Calculated properties

## ordered InTe₀.₅Se₀.₅ (Cm), +1% [010] uniaxial strain
r²SCAN+D3(BJ) results
calculated direct gap E_g,dir: 1.116 eV

## Sc4AsSbBi2 (P2/m)
PBEsol results
bulk modulus B: 73 GPa

## Mg₄RbP₂As (P4/mmm)
PBEsol results
cell volume per atom: 24.6 Å3/atom

## zinc(II) oxide (ZnO) (R3m)
HSE06 results
calculated band-gap energy: 2.46 eV
expt.: ZnO (phase not stated): band gap = 3.2 eV (near room temperature)

## Pd₂MgCaO₆ (Amm2)
PBEsol results
Debye characteristic temperature from elastic data: 384.0 K

## Al₂Hf₃B₄ (R32), +0.8% [11̄00] uniaxial strain
HISS results
cell volume per atom: 12.3 Å3/atom

## CdLi₂SiSeSTe₂ (Cm)
HSE06 results
remark: doubtful: it includes the strain energy of another functional's geometry
ΔE_mix vs. Fmm2 Li₂CdSiSe₂Te₂ and Fmm2 Li₂CdSiS₂Te₂: -1.332 meV/atom

## Li₅NBr₂ (Immm)
B1WC results
calculated band-gap energy: 3.29 eV

## α-arsenic(III) telluride (C2/m), -4.5% [001] uniaxial strain
SCAN+rVV10 results
cell volume per atom: 28.0 Å3/atom
expt.: unstrained As2Te3 (C2/m): volume = 28.35 Å³/atom (300 K, diffraction)

## cadmium silicon diarsenide (CdSiAs₂) (P4̄m2)
vdW-DF2 results
cell volume per atom: 27.3 Å3/atom

## ordered Cd₀.₂₅Hg₀.₂₅Zn₀.₅Te₀.₅Se₀.₅ (Cm)
Stillinger-Weber (force field) results
shear modulus (VRH average): 23.12 GPa
isotropic Young's modulus in the Voigt–Reuss–Hill (VRH) scheme: 60.75 GPa
maximum zone-centre vibrational frequency of the computational cell: 298.2 cm-1
ΔE_mix vs. Cm CdHgZn₂Te₄ and Cm CdHgZn₂Se₄: 9.949 meV/atom
Poisson's ratio (Voigt–Reuss–Hill average): 0.314
polycrystalline P-wave velocity: 3.668 km/s

## Ga3Al2P3As2 (R3m)
r2SCAN results
average electron effective mass: 0.36 m0

## Ga3AlN4 (R3m), +1.6% uniaxial strain along [11-20], other dimensions held
HSE06 results
calculated band-gap energy: 3.30 eV
expt.: Ga3AlN4 (alloy, P63mc): band gap = 3.95 eV (film, 106 nm, 300 K, spectroscopic ellipsometry)

## ZrCdAg₂Se₂Te₂ (Fmm2)
r2SCAN results
lowest zone-center optical phonon frequency (negative if imaginary): 27.29 cm-1

## Rh₃Ti₂Mg (P4/mmm)
r2SCAN results
c-axis resistivity scaling figure of merit (ρ_0λ): 45.45 10⁻¹⁶ Ω m²

## Mo₂P₃ (P6̄m2), biaxially strained by +1.5% in the (0001) plane
PET-MAD-S 1.6 (machine-learned potential) results
remark: without LO-TO splitting
highest-frequency Γ mode without LO–TO splitting: 546 cm-1